PBE+D3(BJ) predicts that AlBN2 (space group P-3m1) has a lattice constant a of 2.868 Å, a density of 2.232 g/cm³, a mean distance to the nearest neighbour of 1.656 Å, a shortest distance from Al to its first shell of neighbours of 1.656 Å and a longest distance from Al to its first shell of neighbours of 1.656 Å. r²SCAN gives a sheet of TiSnS2Se2 a density of states within about 0.2 eV of the Fermi level of 0.119 states/eV per atom. vdW-DF-cx gives ordered Sn0.5Ge0.5O2 (space group Pnc2) a calculated smallest direct gap of 1.467 eV. PBE+D3 predicts that Si2CGe (space group Pmn21) has a density of states within about 0.2 eV of the Fermi level of 0.128 states/eV per atom. HSEsol gives ordered MgS0.5Te0.5 (space group P3m1) a calculated smallest direct gap of 2.352 eV. GW (G0W0 from PBE) gives indium oxybromide (InOBr) (space group Pmmn) (under uniaxial strain of +1.5% in the [010] direction) a calculated band gap of 3.40 eV. r²SCAN predicts that Pb3ZrTi2O9 (space group Pmm2) (+2% (001) biaxial strain) (remark: doubtful) has a mean electron effective mass of 1.24 m_e. GGA-PBEsol gives ordered AlP0.5As0.5 (space group P3m1) a bulk modulus of 79 GPa. GGA-PBE gives Cd2SeTe (space group R3m) (remark: without LO-TO splitting) a highest zone-center phonon frequency of 163 cm-1. DFT-LDA gives Sc2Mo4Al3C3 (space group Cmcm) (ε_biax = +1.6% in the (001) plane, all other strains zero) a calculated band gap of 0.00 eV. DFT-LDA predicts that SiC3O8 (space group C2) has a volume of 8.3 Å³/atom. optB88-vdW predicts that rock-salt SnSe (space group Fm-3m) has a bulk modulus of 48 GPa. When SnSe (alpha-SnSe, GeS type, orthorhombic Pnma) is measured, the bulk modulus is 31.1 GPa (synchrotron powder XRD in DAC).